BaLaTi2O5 (space group P4/mmm); SevenNet-l3i5 (machine-learned potential) (remark: without LO-TO splitting); highest-frequency Γ mode without LO–TO splitting: 454 cm^-1
Fe8PtCo2 (space group C2/m, #12); EAM (force field); atomic volume: 11 A^3/atom
C14H8Se2 (space group P21/c); DFT-LDA; calculated bandgap: 2.3 eV
C6H12Cl2HgN4Te3 (space group P-1, #2); DD-r²SCANH; calculated bandgap: 3.6 eV
hexagonal close-packed V; PET-OMat-S (machine-learned potential); atomic volume: 14 A^3/atom; vs experimental value: V (Im-3m): volume = 13.78 Å³/atom (diffraction)
Zn3Cd2S3Se2 (space group R-3m, #166); r2SCAN meta-GGA; DOS near E_F (about ±0.2 eV): 0.109 states/eV per atom
Cu6Ba3SiGe2 (space group C2/m, #12), (001) plane strained biaxially by +2.25%, remaining dimensions unchanged; r2SCAN meta-GGA; DOS near E_F (about ±0.4 eV): 0.371 states/eV per atom; mean biaxial stress (tension positive): 3.889 GPa
NaGaCl3Br (space group Cm), Cm order with 50% unlike pairs; HSE06 hybrid DFT (remark: doubtful: it includes the strain energy of another functional's geometry); energy per atom referenced to the P1 atomic arrangement: -0.001 meV atom⁻¹
AlGa4As5 (space group I-4, #82); DFT (PBEsol); heat of formation: -0.3 eV/atom
InSiP (space group R3m, #160); r2SCAN meta-GGA; atomic volume: 24 A^3/atom
Nb2WVS8 (space group Cmmm); DFT (PBEsol); atomic volume: 19 A^3/atom
AuRu3Y2 (space group R-3m, #166); HSE06 hybrid DFT (remark: doubtful: it includes the strain energy of another functional's geometry); heat of formation: -0.4 eV/atom
CH4N2Se (space group P4/nmm, #129); GLLB-SC; calculated smallest direct gap: 6.102 eV
FePdTi2 (space group P4/mmm); vdW-DF-cx; net spin moment: 0.1 Bohr magnetons per atom
TiMg6S8 (space group Fm-3m, #225); SevenNet-l3i5 (machine-learned potential); heat of formation: -1.4 eV/atom
CoV3N2 (space group P63/mmc, #194), lattice fixed to that of V3ZnN2; r2SCAN meta-GGA (remark: doubtful); net spin moment: 0.4 Bohr magnetons per atom
tetragonal ZrSrO3 (space group I4/mcm, #140), pressure: 3 GPa; rigid-ion Morse (force field); atomic volume: 14 A^3/atom; vs experimental value: ZrSrO3 (Pnma) at ambient pressure: volume = 13.79 Å³/atom (diffraction)
AlCoMg2 (space group P63/mmc, #194); r2SCAN meta-GGA; calculated bandgap: 0.0 eV
Sn3Au3CuAg (space group P3m1, #156), +1.5% isotropic strain within the (10-10) plane; PET-OMat-S (machine-learned potential); atomic volume: 22 A^3/atom
BiIn2As (space group P-4m2, #115); rSCAN (remark: doubtful: it includes the strain energy of another functional's geometry); heat of formation: -0.2 eV/atom
Sn3Cu4Au2 (space group C2/m, #12); DFT (PBEsol); ρ: 10.60 g/cm³; average distance from each atom to its closest neighbor: 2.589 Å; cell parameter a: 8.691 Å; unit-cell parameter b: 4.213 Å; c-axis length: 9.073 Å; cell angle beta (conventional cell): 108.8 °
InPd2Hf (space group P4/mmm, #123); r2SCAN meta-GGA; cell parameter a: 3.366 Å; c-axis length: 6.390 Å; ρ: 11.61 g/cm³; average distance from each atom to its closest neighbor: 2.831 Å; minimum distance from Pd to its nearest neighbors: 2.793 Å; maximum distance from Pd to its first-shell neighbors: 2.945 Å
Hg4CdMgS6 (space group Cm, #8), ε_[100] = -1.6%, uniaxial; DFT (PBEsol); conduction-band effective mass: 0.05 mₑ
Si2CP4 (space group Aea2, #41); rMS-RPBEl (remark: doubtful: it includes the strain energy of another functional's geometry); heat of formation: 0.3 eV/atom
FeSe4 (space group C2/m, #12), lattice fixed to that of RuSe4; r2SCAN meta-GGA; calculated bandgap: 0.0 eV
WB (space group I41/amd), on the lattice of MnB; PET-OMat-S (machine-learned potential); incompressibility: 834 GPa
A15 PtMo3, pressure: 10 GPa; PET-MAD-S 1.6 (machine-learned potential); atomic volume: 15 A^3/atom; vs experimental value: PtMo3 (Pm-3n) at ambient pressure: volume = 15.50 Å³/atom (diffraction)
ScNdSb (space group I4/mmm, #139); r2SCAN meta-GGA; DOS near E_F (about ±0.2 eV): 1.131 states/eV per atom; spin polarization near the Fermi level: 81.80 %; largest local spin magnetic moment μ_spin: 3.221 μB
MgO (space group P3m1, #156); HSE06+BSE; median of the optical transition energies: 8.100 eV
NbTaSrBa3O9 (space group P3m1, #156), +3% isotropic strain within the (0001) plane; DFT (PBEsol) (remark: doubtful: two programs disagree under PBEsol); energy relative to the unstrained structure: 14.28 meV atom⁻¹
In4AlP3Bi2 (space group I-4m2); MACE-MPA-0 (machine-learned potential); heat of formation: -0.1 eV/atom
Cu5Pt (space group C2/m, #12); vdW-DF; DOS near E_F (about ±0.2 eV): 0.303 states/eV per atom